Calculated properties

We ran rev-vdW-DF2 on the Y-Sc-Au compound YSc2Au3 (space group P4/mmm) and found that its E_form is -0.86 eV/atom.

When the potassium indium sulfide KInS (space group Pnma) is calculated with rev-vdW-DF2, the mean density of states in a window of roughly ±0.4 eV centred on EF is 0.224 states/eV per atom.

When the rubidium potassium thallium bromide RbK2TlBr4 (space group P2/m) is calculated with WC, the effective mass of electrons is 0.57 m0.

We ran r2SCAN on PbGe2SSeTe (space group I4mm) and found that its E_form is -0.26 eV/atom.

We ran WC on Sc3Sb2Te (space group P-3m1) and found that its mean density of states in a window of roughly ±0.2 eV centred on EF is 0.394 states/eV per atom.

When the tungsten silicide WSi (space group P4/nmm) is calculated with PBEsol, the mean density of states in a window of roughly ±0.2 eV centred on EF is 0.234 states/eV per atom, the average vF is 5.053 10⁵ m/s, the Voigt–Reuss–Hill shear modulus is 171.7 GPa, the Young's modulus E in the Hill approximation is 421.0 GPa, the single-crystal elastic constant C11 is 395.9 GPa and the single-crystal elastic constant C12 is 181.5 GPa.

When LiH2N (space group P-42_1m) is calculated with RPA@r²SCAN, the E_form is -0.48 eV/atom. When LiH2N (I-4) is measured, the formation enthalpy is -179.5 kJ/mol (single crystal, 298 K).

When the Sr-Mg-Sn-Al compound SrMgSn2Al (space group I-4m2) is calculated with HSE06 (remark: doubtful: it includes the strain energy of another functional's geometry), the E_form is -0.34 eV/atom.

When B19 VPt (space group Pmma) (+1.5% uniaxial strain along [001]) is calculated with rVV10, the mean density of states in a window of roughly ±0.2 eV centred on EF is 1.088 states/eV per atom, the average vF is 2.961 10⁵ m/s, the energy relative to the unstrained structure is 2.795 meV atom⁻¹ and the uniaxial stress (+ tensile, − compressive) is 4.402 GPa.

We ran LDA on Tl2SBr6 (space group Fm-3m) and found that its ε∞ (isotropic average) is 8.099, its long-wavelength index of refraction (isotropic average) is 2.846 and its Δn (ne − no) is 0.000.

We ran LDA on BeZn2STe2 (space group P63mc) and found that its average volume per atom is 22.4 Å³/atom.

When Sr2Al2Si2P3N3 (space group P1) is calculated with PBEsol, the ε∞ (isotropic average) is 7.769 and the long-wavelength index of refraction (isotropic average) is 2.787.

We ran PBEsol+SOC on ordered PbS0.4Te0.6 (space group C2/m) (remark: doubtful: it includes the strain energy of another functional's geometry) and found that its E_form is -0.36 eV/atom.

We ran r2SCAN on NbW2AlN4 (space group P3m1) and found that its average volume per atom is 11.7 Å³/atom.

When the La-Ca-Ni compound La2CaNi2 (space group Cmmm) is calculated with PBEsol+DMFT, the calculated VBM–CBM gap is 0.00 eV.

We ran r²SCAN+D3(BJ) on ZnAg2SiS4 (space group Pmn21) and found that its calculated lowest direct band-gap energy E_dir is 1.912 eV. Experimentally, ZnAg2SiS4 (Pc) has an optical gap of 3.28 eV (at an unstated temperature, by diffuse reflectance spectroscopy).

We ran PBEsol on RbTaOI3Br (space group P1) (remark: doubtful: it includes the strain energy of another functional's geometry) and found that its E_mix (ref. RbTaOBr4 and RbTaOI4, both C2) is -0.643 meV atom⁻¹.

When RbPN2 (space group Fd-3m) is calculated with PBEsol, the lowest optical-branch frequency at the BZ center (negative for an imaginary mode) is -115.6 cm⁻¹, the ε∞ (isotropic average) is 4.569, the long-wavelength index of refraction (isotropic average) is 2.138 and the Δn (ne − no) is 0.000.

When Rb4TeHI (space group I4mm) is calculated with HSE06, the calculated density is 3.395 g/cm³, the mean nearest-neighbor separation is 3.203 Å, the a is 5.518 Å, the c is 19.19 Å and the average Rb nearest-neighbor distance is 3.074 Å.

When Hf3TiO8 (space group C2/m) (on the lattice of Hf3ZrO8) is calculated with HSE06, the mean nearest-neighbor separation is 2.047 Å and the avg. NN distance at the Ti site (6 neighbors) is 2.017 Å.

We ran LDA on the Pt-Cd compound PtCd2 (space group Fm-3m) (remark: without LO-TO splitting) and found that its ω_max(Γ) is 154 cm⁻¹.

When LaCo3Cu2 (space group P6/mmm) is calculated with r2SCAN, the spin polarisation of the electronic states near the Fermi level is -44.57 % and the maximum local spin moment is 1.669 μB.

When the tantalum vanadium carbide Ta5VC3 (space group P3m1) is calculated with MACE-MPA-0 (machine-learned potential), the single-crystal elastic constant C44 is 98.63 GPa, the ν (Hill average) is 0.304, the longitudinal acoustic velocity (polycrystalline average) is 5.679 km s⁻¹, the transverse acoustic velocity vT in polycrystalline form is 3.014 km s⁻¹ and the ΘD (elastic) is 421.9 K.

When the Mn-Au compound MnAu5 (space group Cmmm) is calculated with PBEsol, the longitudinal acoustic velocity (polycrystalline average) is 3.424 km s⁻¹, the transverse acoustic velocity vT in polycrystalline form is 1.327 km s⁻¹ and the ΘD (elastic) is 175.7 K.